Computed values

DFT (LDA) run on A15 Mo3Pt (space group Pm-3n) finished: N(E) within ~0.4 eV of EF = 0.977 states/eV per atom
DFT (r2SCAN) run on AgLaCuGa2 (space group I-4m2), on the lattice of MgLaCuGa2 finished: N(E) within ~0.2 eV of EF = 0.685 states/eV per atom, polarization-averaged intraband plasma energy = 5.003 eV, intraband plasma energy for polarisation parallel to the basal plane = 4.817 eV, bare c-axis plasma frequency ωp,c = 5.355 eV, direction-averaged ρλ = 12.50 10⁻¹⁶ Ω m², resistivity–mean free path product in the basal plane = 13.15 10⁻¹⁶ Ω m²
PET-OMAD-S (machine-learned potential) run on rubidium tellurite (space group P321, no. 150), -0.75% isotropic strain within the (0001) plane finished: wavenumber of the lowest-lying optical phonon at the Brillouin zone centre (negative if imaginary) = 56.10 cm^-1
DFT (r2SCAN) run on intermetallic LaCo4Ga (space group Cmmm, no. 65) finished: N(E) within ~0.4 eV of EF = 0.825 states/eV per atom, spin polarization ratio near the Fermi energy = -33.84 %, highest zone-center phonon frequency of the computed cell = 263.4 cm^-1, maximum site-projected spin moment = 1.824 Bohr magnetons [measured: LaCo4Ga (alloy, P6/mmm): ordered moment 1.2 μB (for Co, 293 K, neutron powder diffraction)]
DFT (r2SCAN) run on MgSiO3 (space group C2/m) finished: cell volume per atom = 10 A^3/atom [measured: MgSiO3 (Pbca): volume 10.40 Å³/atom (diffraction)]
DFT (PBEsol) run on intermetallic Mg4IrPtIn2 (space group P-6m2, no. 187) finished: N(E) within ~0.2 eV of EF = 0.509 states/eV per atom, G_VRH = 31.54 GPa, Young's modulus E in the Hill approximation = 84.89 GPa, C11 = 161.8 GPa, C12 = 107.5 GPa, C13 = 39.58 GPa
hybrid DFT (HSE06) run on Mg2Cd2Se3Te (space group Pm) finished: calculated minimum direct band gap = 1.944 eV
SCAN run on intermetallic Rh2CuPb (space group Fm-3m, no. 225) finished: N(E) within ~0.2 eV of EF = 0.382 states/eV per atom, ⟨vF⟩ = 5.361 10⁵ m/s
DFT (r2SCAN) run on Mg2CdZnSe4 (space group Amm2) finished: εs = 8
DFT (PBEsol) run on ordered Sr0.25Ca0.75AuAs (space group C2/m, no. 12) finished: formation energy per atom = -0.9 eV per atom
DFT (PBEsol) run on LaGaOSe2 (space group Aem2, no. 39) finished: formation energy per atom = -1.8 eV per atom
AM05 run on Hf2MoSiC4 (space group P3m1, no. 156) finished: calculated VBM–CBM gap = 0.0 eV
DFT (PBEsol) run on In5N2PAs2 (space group R3m, no. 160) finished: N(E) within ~0.2 eV of EF = 0.087 states/eV per atom
PET-MAD-S 1.6 (machine-learned potential) run on Fr2RbBiH2F4 (space group I4/mmm, no. 139) finished: cell volume per atom = 24 A^3/atom
DFT (r2SCAN) run on Al2NP (space group Pmn21), at 6 GPa finished: wavenumber of the lowest-lying optical phonon at the Brillouin zone centre (negative if imaginary) = 97.72 cm^-1
DFT (PBEsol) run on LiLu2AuO2Te2 (space group P-4m2, no. 115) finished: wavenumber of the lowest-lying optical phonon at the Brillouin zone centre (negative if imaginary) = 34.47 cm^-1
DFT (r2SCAN) run on silver indium telluride (space group P-4m2, no. 115) finished: total energy with respect to the I-42d structure = 11.04 meV per atom
r2SCAN-L run on intermetallic RuPt2 (space group Immm, no. 71) finished: cell volume per atom = 15 A^3/atom
DFT (r2SCAN) run on YScInN3 (yttrium scandium indium nitride) (space group P3m1, no. 156), -1.5% isotropic strain within the (10-10) plane (remark: without LO-TO splitting) finished: ω_max(Γ) = 619 cm^-1
DFT (PBEsol) run on BeZnSe2 (beryllium zinc selenide) (space group Pmc21, no. 26) finished: formation energy per atom = -0.7 eV per atom
hybrid DFT (HSE06) run on Tl3BiS4 (thallium bismuth sulfide) (space group I4/mmm, no. 139) finished: formation energy per atom = -0.2 eV per atom
PET-OMat-S (machine-learned potential) run on intermetallic Rh2CuAl (space group P4/mmm, no. 123) finished: cell volume per atom = 13 A^3/atom
PET-MAD-S 1.6 (machine-learned potential) run on BaGa3Si (space group I4mm) finished: bulk modulus B0 = 53 GPa
DFT (PBEsol) run on Al2CS (space group P-4m2, no. 115) finished: formation energy per atom = -0.5 eV per atom
HISS run on ordered GdCoSi2.5Ge0.5 (space group Amm2, no. 38) finished: cell volume per atom = 16 A^3/atom
r2SCAN+rVV10 run on CaF2-type platinum dialuminide finished: cell volume per atom = 17 A^3/atom [measured: volume 17.20 Å³/atom (diffraction)]
DFT (r2SCAN) run on Cd2GeSiAs4 (space group I-4), at 3 GPa finished: calculated minimum direct band gap = 0.854 eV
DFT (LDA) run on ordered WS1.75Se0.25 (space group Cm, no. 8) (remark: doubtful: it includes the strain energy of another functional's geometry) finished: formation energy per atom = -1.0 eV per atom
vdW-DF-cx run on HfAlC2 (hafnium aluminum carbide) (space group P4/mmm, no. 123) finished: N(E) within ~0.2 eV of EF = 0.599 states/eV per atom, ⟨vF⟩ = 4.421 10⁵ m/s
DFT (r2SCAN) run on Al2Ga2GeO8 (space group C2/m, no. 12) finished: ⟨ε∞⟩ = 3.298, isotropically averaged refractive index n(λ → ∞) = 1.816
hybrid DFT (HSE06) run on ordered BeZnS1.5Se0.5 (space group Pm, no. 6) finished: calculated minimum direct band gap = 3.743 eV
DFT (PBEsol) run on orthorhombic lanthanum scandate, [010] axis strained uniaxially by -1.2% finished: calculated VBM–CBM gap = 3.9 eV [measured: unstrained LaScO3 (Pnma): band gap 6.0 eV (onset of optical conductivity)]